Calculated properties

InGaO3 in No. 8, ε_[001] = +0.8%, uniaxial by DFT (PBE) -> average electron effective mass 0.19 mₑ
CdHgTe2 in P3m1 by TASK -> computed lowest direct bandgap 0.707 eV
Co2Pd2Mn in R3m by DFT (PBEsol) -> DOS spin polarization near E_F -30.24 %, max. atomic spin moment m_s 3.317 Bohr magnetons
MgCdZnO3 in No. 156, uniaxial strain ∥ [0001]: +4.5%, transverse dimensions constant by HSE06@PBE -> computed band gap 1.80 eV
Ge3Si2 in R-3m, -2.4% biaxial strain in the (0001) plane by DFT (PBEsol) -> a-axis length 3.842 Å, lattice parameter c 48.69 Å, mass density 4.386 g/cm3, ⟨d_NN⟩ 2.373 Å, minimum first-shell coordination distance d_min of Si 2.350 Å, longest Si–neighbour distance in the first coordination sphere 2.401 Å
LaFePtGe2 in No. 119, under biaxial strain of -3% in the (001) plane by DFT (PBE) -> volume per atom 18.7 Å³ per atom
Pb2ZrSnO6 in No. 99 by DFT (PBE) -> ΔH_f -1.94 eV/atom
HfWO5 in No. 107 by DFT (PBEsol) -> volume per atom 18.9 Å³ per atom
Ti2PtZn in P4mm by revPBE -> DOS within ~0.2 eV of E_F 0.624 states/eV per atom, Fermi velocity averaged over the Fermi surface 3.204 10⁵ m/s
In3GaTe2Se2 in No. 156, uniaxial strain ∥ [1-100]: -4.5%, transverse dimensions constant by r2SCAN+rVV10 -> ΔE vs. the undeformed cell 14.44 meV/atom, applied uniaxial stress (σ > 0 for tension) -3.395 GPa
ScInYN3 in No. 164, ε_biax = +1.5% in the (0001) plane, all other strains zero by DFT (PBE) -> ⟨d_NN⟩ 2.370 Å, minimum first-shell coordination distance d_min of In 2.387 Å, longest In–neighbour distance in the first coordination sphere 2.388 Å
MoAg in Cmmm by DFT (PBEsol) -> volume per atom 15.8 Å³ per atom
CoCrS2I2, freestanding sheet by DFT (PBEsol) -> DOS within ~0.2 eV of E_F 0.282 states/eV per atom, DOS spin polarization near E_F 27.25 %, max. atomic spin moment m_s 2.583 Bohr magnetons
Pb2SSe in R-3m by DFT (PBE) -> Hill shear modulus 29.17 GPa, isotropic Young's modulus in the Voigt–Reuss–Hill (VRH) scheme 73.31 GPa, second-order elastic constant C11 86.97 GPa, second-order elastic constant C12 26.32 GPa, second-order elastic constant C13 37.56 GPa
Al2AsSb in C222, -4.5% uniaxial strain along [100] by PW91 -> computed lowest direct bandgap 1.074 eV
In3GaP3As in No. 25, under biaxial strain of -1.2% in the (001) plane by DFT (PBEsol) -> ΔE vs. the undeformed cell 2.280 meV/atom, mean in-plane stress (negative in compression) -1.171 GPa
rhombohedral chromium trichloride, ε_[11-20] = -0.75%, uniaxial by r2SCAN+rVV10 -> a-axis length 5.958 Å, lattice parameter c 17.26 Å, mass density 2.988 g/cm3, ⟨d_NN⟩ 2.342 Å, minimum first-shell coordination distance d_min of Cl 2.341 Å, longest Cl–neighbour distance in the first coordination sphere 2.346 Å [observed: unstrained CrCl3 (FeCl3 type, R-3): a = 6 Å; unstrained CrCl3 (phase not stated): density = 2.8 g/cm³]
Hf3Zr2S10, freestanding sheet, uniaxial strain of +1.5% parallel to the shortest primitive vector by r2SCAN meta-GGA -> lateral strain ε_lat (in-plane) -0.282 %
VPtS2Se2 in No. 156 by rev-vdW-DF2 -> DOS within ~0.2 eV of E_F 0.407 states/eV per atom, DOS spin polarization near E_F 71.40 %, max. atomic spin moment m_s 1.248 Bohr magnetons
hafnium monosilicide in No. 65 by r2SCAN meta-GGA -> volume per atom 17.5 Å³ per atom [observed: HfSi (Pnma): volume = 16.97 Å³/atom (diffraction)]
ScInAl2O6 in No. 146, under biaxial strain of +1% in the (11-20) plane by DFT (PBEsol) -> lowest zone-center optical phonon frequency (negative if imaginary) 169.2 cm-1
wurtzite silicon carbide by GFN1-xTB (tight binding) (remark: doubtful: it includes the strain energy of another functional's geometry) -> ΔE relative to R3m 33.18 meV/atom
PbCdF4 in P4/mmm by DFT (PBE) (remark: without LO-TO splitting) -> ω_max(Γ) 352 cm-1
AgBiS2 in R-3m, +3.6% uniaxial strain along [11-20] by DFT (PBEsol) (remark: without LO-TO splitting) -> ω_max(Γ) 249 cm-1
germanium oxide in No. 15 by r2SCAN meta-GGA -> mean Ge-site bond distance (CN = 4) 1.742 Å
Rb3K3Au2O2 in No. 115, ε_[110] = -2.4%, uniaxial by DFT (PBE) -> mean transverse strain ε_trans 0.666 %
B1 germanium carbide by r2SCAN meta-GGA (remark: doubtful: it includes the strain energy of another functional's geometry) -> ΔE relative to P63/mmc 406.6 meV/atom
Cd2SSe in P3m1, +1.5% biaxial strain in the (11-20) plane by Stillinger-Weber (force field) -> ΔE vs. the undeformed cell 4.352 meV/atom, mean in-plane stress (negative in compression) 1.759 GPa
monoclinic KO3Cl by DFT-LDA -> volume per atom 15.6 Å³ per atom [observed: volume = 17.05 Å³/atom (diffraction)]
HfZrS2Se2, freestanding sheet, -1.5% in-plane biaxial strain by PBE0@PBE -> conduction band minimum below the vacuum level 4.55 eV
Mo4SSe7 in No. 6, ε_[100] = -2.4%, uniaxial by rVV10 -> hole eff. mass (directional harmonic avg.) 0.983 mₑ
Mg3Zn2O5 in No. 166, ε_[0001] = +3%, uniaxial by r2SCAN+D3(BJ) -> volume per atom 9.5 Å³ per atom